Simulation summary

tetragonal Rh4CoGa5 (P4/mmm, No. 123) by PET-OMat-S (machine-learned potential) -> cell volume per atom 14 Å³/atom
rock-salt LuSe (Fm-3m, No. 225) by PBEsol -> cell volume per atom 21 Å³/atom [measured: volume = 21.67 Å³/atom (diffraction)]
monoclinic BaMoO4 (P2_1/m, No. 11) by PET-MAD-S 1.6 (machine-learned potential) -> cell volume per atom 17 Å³/atom [measured: BaMoO4 (I41/a): volume = 16.67 Å³/atom (298 K, diffraction)]
monoclinic Al2InGa3As2Sb4 (C2, No. 5) by PBEsol -> cell volume per atom 22 Å³/atom
orthorhombic LaIr2SiGe (I2_12_12_1, No. 24) by PET-MAD-S 1.6 (machine-learned potential) -> cell volume per atom 18 Å³/atom
monoclinic NbW3Ni4Ge4 (Pm, No. 6) by HSE06 -> cell volume per atom 14 Å³/atom
hexagonal CrRu3 (P-6m2, No. 187) by SevenNet-l3i5 (machine-learned potential) -> cell volume per atom 14 Å³/atom
tetragonal LaPtAuAl2 (P4/nmm, No. 129) by r2SCAN -> cell volume per atom 20 Å³/atom
orthorhombic Y3As2PO12 (C222, No. 21) by PBEsol -> cell volume per atom 22 Å³/atom
orthorhombic La2AlSi (Amm2, No. 38) by PET-OMAD-S (machine-learned potential) -> cell volume per atom 27 Å³/atom
hexagonal CaAu3Zn3 (P6_3/m, No. 176) by PBEsol -> cell volume per atom 18 Å³/atom
tetragonal PdCuAu6 (I4/mmm, No. 139) by EAM (force field) -> cell volume per atom 16 Å³/atom
HfZrPtAu (P4mm) by r2SCAN -> cell volume per atom 19 Å³/atom
monoclinic Sc3AsTe (P2_1/m, No. 11) by r2SCAN+rVV10 -> cell volume per atom 22 Å³/atom
monoclinic Hg2Zn2STe3 (Cm, No. 8) by HSE06 -> cell volume per atom 30 Å³/atom
monoclinic ordered Sn0.25Si0.75 (Cm, No. 8) by PET-OMat-S (machine-learned potential) -> cell volume per atom 26 Å³/atom
tetragonal RbNaSe (P4/nmm, No. 129) by PET-OMAD-S (machine-learned potential) -> cell volume per atom 30 Å³/atom
tetragonal Sc2PdCu (P4/mmm, No. 123) by PBEsol -> cell volume per atom 17 Å³/atom
rhombohedral ZrFeNiPd3 (R3m, No. 160) by r2SCAN -> cell volume per atom 15 Å³/atom
trigonal MgYNi2Ga2 (P-3m1, No. 164) by r2SCAN -> cell volume per atom 17 Å³/atom
orthorhombic Y3Co (Pnma, No. 62) by r2SCAN -> cell volume per atom 26 Å³/atom
monoclinic RuPd3Ni2 (P2/m, No. 10) by HSE12 -> cell volume per atom 13 Å³/atom
Sr4MgIn3 (R-3m) by PET-MAD-S 1.6 (machine-learned potential) -> cell volume per atom 34 Å³/atom
tetragonal NpCuPO (P4/nmm, No. 129) by PBEsol -> cell volume per atom 14 Å³/atom [measured: volume = 14.57 Å³/atom (100 K, diffraction)]